thortveitite-type In2Si2O7 was studied in DFT-HSE06, where its computed widest gap in the density of states around EF equals 4.710 eV and its computed E_LUMO − E_HOMO equals 4.710 eV.

CaCdPH (P6_3mc) was studied in DFT-HSE06, where its computed widest gap in the density of states around EF equals 1.875 eV and its computed E_LUMO − E_HOMO equals 1.875 eV.

Experimentally, undoped CuInS2 (chalcopyrite, I-42d) has a band gap of 1.43 eV. Within DFT-HSE06, a substitutional iron impurity at the indium site in CuAu-type CuInS2 (1 out of 8) is found to have a computed widest gap in the density of states around EF of 1.241 eV, a computed E_LUMO − E_HOMO of 1.241 eV, a net μ_spin per cell of 5 μB and a largest single-site spin moment (m_max) of 3.879 μB.

Within TM, a substitutional chlorine impurity at the sulfur site (next to 2 Hf and 1 Zr) in a sheet of HfZrTiS6 (with 5.56% chlorine) is found to have a computed widest gap in the density of states around EF of 1.010 eV and a computed E_LUMO − E_HOMO of 0.000 eV.

Within DFT-HSE06, a neutral missing indium atom in CoIn2O4 (Fd-3m) (calculated in a cell of 28 atoms) is found to have a computed widest gap in the density of states around EF of 1.289 eV, a computed E_LUMO − E_HOMO of 0.293 eV, a net μ_spin per cell of 15 μB and a largest single-site spin moment (m_max) of 3.003 μB.

A neutral missing carbon atom (site 3 of 6) in Si2C3 (Cm) (calculated in a cell of 50 atoms) was studied in DFT-HSE06, where its computed widest gap in the density of states around EF equals 0.607 eV and its computed E_LUMO − E_HOMO equals 0.607 eV.

In the lab, SnS2 (P-3m1) shows a band gap of 2.1 eV (n-type). Within HSE06+D3(BJ), 2H-SnS2 (P-3m1) is found to have a computed widest gap in the density of states around EF of 2.206 eV and a computed E_LUMO − E_HOMO of 2.206 eV.

Ga substituting for Cd (site 1 of 3) in Cd3ZnSe2Te2 (Pmm2) (1 in 12) was studied in DFT-PBEsol, where its computed widest gap in the density of states around EF equals 0.312 eV and its computed E_LUMO − E_HOMO equals 0.000 eV.

S substituting for O (next to 5 Ca and 1 Mg) in Ca3MgO4 (Cmmm) (1 in 16) was studied in DFT-HSE06, where its computed widest gap in the density of states around EF equals 5.032 eV and its computed E_LUMO − E_HOMO equals 5.032 eV.

A substitutional bromine impurity at the sulfur site (5-fold site) in CsLiMgS2 (C2/m) (1 out of 12) was studied in HSE06+SOC (remark: doubtful: the run may have ended in a false, metastable or unconverged electronic or spin state), where its computed widest gap in the density of states around EF equals 3.630 eV.

Cd substituting for In (site 3 of 3) in In6GaP7 (Imm2) (1 in 12) was studied in DFT-PBEsol, where its computed widest gap in the density of states around EF equals 0.534 eV and its computed E_LUMO − E_HOMO equals 0.000 eV.

Fr2NaTlF6 (Fm-3m) was studied in DFT-HSE06, where its computed widest gap in the density of states around EF equals 5.506 eV and its computed E_LUMO − E_HOMO equals 5.506 eV.

Neutral phosphorus on the aluminum site (site 1 of 2) in In3GaAl2P6 (Pm) (calculated in a cell of 24 atoms) was studied in revTPSS, where its computed widest gap in the density of states around EF equals 0.227 eV and its computed E_LUMO − E_HOMO equals 0.000 eV.

A substitutional gallium impurity at the zinc site in Cd3ZnS3Se (Cm) (1 out of 4) was studied in DFT-PBEsol, where its computed widest gap in the density of states around EF equals 0.641 eV and its computed E_LUMO − E_HOMO equals 0.000 eV.

Measurements on MgSe (zinc blende, F-43m) find a band gap of 4.05 eV (300 K). Within WC, NaCl-type MgSe is found to have a computed widest gap in the density of states around EF of 1.776 eV and a computed E_LUMO − E_HOMO of 1.776 eV.

In the lab, MgTi2O5 (Cmcm) shows a band gap of 3.4 eV (pseudobrookite). karrooite (MgTi2O5) (Cmcm) was studied in LC-ωPBE, where its computed widest gap in the density of states around EF equals 10.19 eV and its computed E_LUMO − E_HOMO equals 10.19 eV.

A neutral missing oxygen atom (site 2 of 4) in K3Ta2NbO9 (Cmmm) (calculated in a cell of 30 atoms) was studied in DFT-HSE06 (remark: doubtful: the run may have ended in a false, metastable or unconverged electronic or spin state), where its computed widest gap in the density of states around EF equals 3.037 eV, its computed E_LUMO − E_HOMO equals 0.000 eV, its net μ_spin per cell equals 0.250 μB and its largest single-site spin moment (m_max) equals 0.038 μB.

Within DFT-HSE06, a neutral missing hydrogen atom in CoC6N6H3 (P-31m) (calculated in a cell of 32 atoms) is found to have a computed widest gap in the density of states around EF of 5.367 eV, a computed E_LUMO − E_HOMO of 0.526 eV and a net μ_spin per cell of 1 μB.

Within DD-PBE0, LaBiO3 (P21/c) is found to have a computed widest gap in the density of states around EF of 3.118 eV and a computed E_LUMO − E_HOMO of 3.118 eV.

A substitutional lutetium impurity at the hafnium site in MnHfF6 (R-3) (1 out of 4) was studied in r²SCAN+rVV10 (remark: doubtful: it relaxed to a cell whose proportions differ from the given one's by over 8%), where its computed widest gap in the density of states around EF equals 3.227 eV and its computed E_LUMO − E_HOMO equals 0.000 eV.

In experiments on undoped Cs2NaFeCl6 (cubic ordered double perovskite, Fm-3m), the band gap is 2.48 eV (single crystal, 90 K, optical absorption). Within DD-r²SCANH, Br substituting for Cl in Cs2NaFeCl6 (I4/mmm) (1 in 18) is found to have a computed widest gap in the density of states around EF of 4.212 eV, a computed E_LUMO − E_HOMO of 4.212 eV, a net μ_spin per cell of 15 μB and a largest single-site spin moment (m_max) of 4.288 μB.

Within r²SCAN+rVV10, a neutral missing iron atom (site 2 of 3) in Li4NbFe3O12 (P2) (calculated in a cell of 40 atoms) (remark: not the ground state) is found to have a computed widest gap in the density of states around EF of 0.236 eV and a computed E_LUMO − E_HOMO of 0.000 eV.

K2CoS2 (Ibam) was studied in r²SCAN+rVV10 (remark: not the ground state), where its computed widest gap in the density of states around EF equals 0.774 eV and its computed E_LUMO − E_HOMO equals 0.774 eV.

Within DFT-HSE06, Ag8SeTe3 (P1) is found to have a computed widest gap in the density of states around EF of 0.603 eV and a computed E_LUMO − E_HOMO of 0.603 eV.

Within DFT-r2SCAN, a neutral missing rubidium atom in RbCl2 (I4/mmm) (calculated in a cell of 30 atoms) is found to have a computed widest gap in the density of states around EF of 2.700 eV and a computed E_LUMO − E_HOMO of 0.000 eV.

Within r²SCAN+D4, a neutral missing aluminum atom in Sr3AlO4H (I4/mcm) (calculated in a cell of 36 atoms) is found to have a computed widest gap in the density of states around EF of 4.069 eV and a computed E_LUMO − E_HOMO of 0.694 eV.

In experiments on undoped PtS (tetragonal, B17, P42/mmc), the optical gap is 0.8 eV (polycrystal). Within DFT-r2SCAN, Zn substituting for Pt (site 3 of 3) in PtS (P42/m) (1 in 16) is found to have a computed widest gap in the density of states around EF of 0.595 eV and a computed E_LUMO − E_HOMO of 0.595 eV.

Experiment gives undoped ScVO4 (I41/amd) an optical gap of 3.49 eV (77 K, lowest band of the luminescence excitation spectrum). Within r²SCAN+rVV10, a substitutional gallium impurity at the vanadium site in scheelite-type ScVO4 (1 out of 8) is found to have a computed widest gap in the density of states around EF of 2.283 eV and a computed E_LUMO − E_HOMO of 0.046 eV.

Within DFT-PBEsol, a neutral N vacancy (next to 1 In and 5 Sc) in Sc6InN7 (R-3) (28-atom cell) is found to have a computed widest gap in the density of states around EF of 0.271 eV and a computed E_LUMO − E_HOMO of 0.000 eV.

A substitutional indium impurity at the magnesium site in MgHgSi2P4 (I-4) (1 out of 8) was studied in AM05, where its computed widest gap in the density of states around EF equals 1.407 eV and its computed E_LUMO − E_HOMO equals 0.000 eV.

A neutral missing hafnium atom (site 2 of 3) in a sheet of Hf3TiS5Se3 (calculated in a cell of 36 atoms) was studied in DFT-HSE06, where its computed widest gap in the density of states around EF equals 1.383 eV and its computed E_LUMO − E_HOMO equals 1.383 eV.

Within DFT-r2SCAN, neutral interstitial lead in Pb7S5Se2 (P-1) (calculated in a cell of 28 atoms) is found to have a computed widest gap in the density of states around EF of 0.221 eV and a computed E_LUMO − E_HOMO of 0.199 eV.